BaSrFeRuO6 [R-3m], superlattice with a 2 + 2 repeat by r2SCAN => calculated electronic band gap 0.20 eV
Sc4Au2ZnAl [R-3m] by MACE-MPA-0 (machine-learned potential) => GH 35.80 GPa, polycrystalline Young's modulus (Hill) 93.27 GPa, c11 141.1 GPa, c12 58.09 GPa, c13 38.17 GPa, c33 157.4 GPa
orthorhombic lanthanum orthotantalate by r2SCAN => a-axis length 3.956 angstrom, b-axis lattice constant 14.73 angstrom, lattice constant c 5.646 angstrom, calculated density 7.750 g cm⁻³, average nearest-neighbor distance ⟨dNN⟩ 2.024 angstrom, mean separation ⟨d⟩ between tantalum and its 6 closest neighbors 1.990 angstrom; vs observed: a = 3.948, b = 14.688, c = 5.679 Å (diffraction, on the paper's own axes)
Hf2OsIn3 [P63/mmc] by PBEsol => calculated electronic band gap 0.00 eV
Sr2Al2Sn3 [C2/m] by SevenNet-l3i5 (machine-learned potential) => K0 36 GPa
BaSrMgZnN [Pmm2], superlattice with a 2 + 2 repeat by PBEsol => calculated electronic band gap 0.00 eV
Ba2ZnHgO4 [P2/m], superlattice with a 1 + 1 repeat by mBEEF (remark: doubtful) => hole effective mass (harmonic mean over directions) 1.623 m_0
Sc6BC [P2/c], 2 + 2 superlattice by PBEsol => density of states within about 0.4 eV of the Fermi energy 1.315 states/eV per atom
Cr2Ru5Rh5 [Pmmm], superlattice with a 1 + 1 repeat by LAK => density of states within about 0.4 eV of the Fermi energy 1.092 states/eV per atom
LaRuIrAsSi [P4mm], superlattice with a 2 + 2 repeat by PBEsol => volume per atom 17.7 Å³ per atom
Ti4CdAu [P4/mmm], 1 + 1 superlattice by mBEEF => density of states within about 0.4 eV of the Fermi energy 0.779 states/eV per atom
TaMoC2 [P-6m2], 2 + 2 superlattice by MS-PBEl => calculated electronic band gap 0.00 eV
In2Te [C2/m] by r2SCAN (remark: doubtful) => formation energy -0.26 eV/atom; vs observed: In2Te (phase not stated): formation enthalpy = -19 kcal/mol (298 K)
CoCu2Al2 [Imm2] by TPSS => density of states within about 0.4 eV of the Fermi energy 0.473 states/eV per atom
BaSrOTe [P4/nmm], superlattice with a 1 + 1 repeat by PBEsol (remark: doubtful: two programs disagree under PBEsol) => hole effective mass (harmonic mean over directions) 0.755 m_0
MnCo3 [P4/mmm] by r2SCAN => density of states within about 0.4 eV of the Fermi energy 0.739 states/eV per atom, spin polarization ratio near the Fermi energy -62.20 %, largest local magnetic moment (spin contribution) 3.303 μ_B; vs observed: Co0.75Mn0.25 (alloy, Fm-3m): ordered moment = 0.6 μB (for Co, average moment)
Hg5ZnSeSTe4 [P3m1], 1 + 1 superlattice by LDA (remark: doubtful: it includes the strain energy of another functional's geometry) => formation energy -0.17 eV/atom
BaSr2TeSe2 [Cc] by r2SCAN (remark: doubtful) => electron effective mass m* 0.40 m_0
Hf2ZrTiN2 [P2/m], superlattice with a 2 + 2 repeat by r2SCAN => volume per atom 15.0 Å³ per atom
MgCoPtSi2 [Amm2], superlattice with a 2 + 2 repeat by vdW-DF-C09 => density of states within about 0.4 eV of the Fermi energy 0.493 states/eV per atom
USbAsO6 [C2/m], superlattice with a 2 + 2 repeat by HSE06+D3(BJ) => calculated electronic band gap 2.50 eV
VCoSiGe [P21/m], superlattice with a 2 + 2 repeat by PET-OMat-S (machine-learned potential) => GH 94.79 GPa, polycrystalline Young's modulus (Hill) 236.0 GPa, Poisson's ratio from the Hill-averaged bulk and shear moduli 0.245, vL (polycrystal) 6.476 km/s, transverse acoustic velocity vT in polycrystalline form 3.765 km/s, θD from the mean sound velocity 527.9 K
Sr2VO3 [P-3m1] by r2SCAN (remark: not the ground state) => net spin moment 0.50 Bohr magnetons per atom
LaCoGeP [P4/nmm] by HISS => density of states within about 0.4 eV of the Fermi energy 0.276 states/eV per atom
rock-salt lead monoselenide by HSE06 => calculated electronic band gap 0.73 eV; vs observed: band gap = 0.26 eV (295 K, optical absorption edge)
A15 V3Ir [Pm-3n] by OFR2 => density of states within about 0.4 eV of the Fermi energy 0.760 states/eV per atom
Pd2Pt2SiGe [P3m1], 1 + 1 superlattice by LDA => calculated electronic band gap 0.00 eV
Sc4BC [Imma], superlattice with a 1 + 1 repeat by r2SCAN => formation energy -0.35 eV/atom
Au2ZnGeTe4 [I-4] by r2SCAN => volume per atom 29.9 Å³ per atom
CuGeAsTe [R3m] by PET-OMat-S (machine-learned potential) => c44 20.51 GPa, Poisson's ratio from the Hill-averaged bulk and shear moduli 0.363, vL (polycrystal) 3.752 km/s, transverse acoustic velocity vT in polycrystalline form 1.739 km/s, θD from the mean sound velocity 198.4 K
Zr3Cu2In [P4/mmm] by PBEsol => formation energy -0.22 eV/atom
LiMgYAg [I-4m2], 3 + 3 superlattice by HSE06 => formation energy -0.10 eV/atom